When 1T-TiS2 in P-3m1 is calculated with HSE06 hybrid DFT, the mean atomic volume is 21.9 Å^3/atom. As measured, it has a volume of 19.14 Å³/atom (diffraction).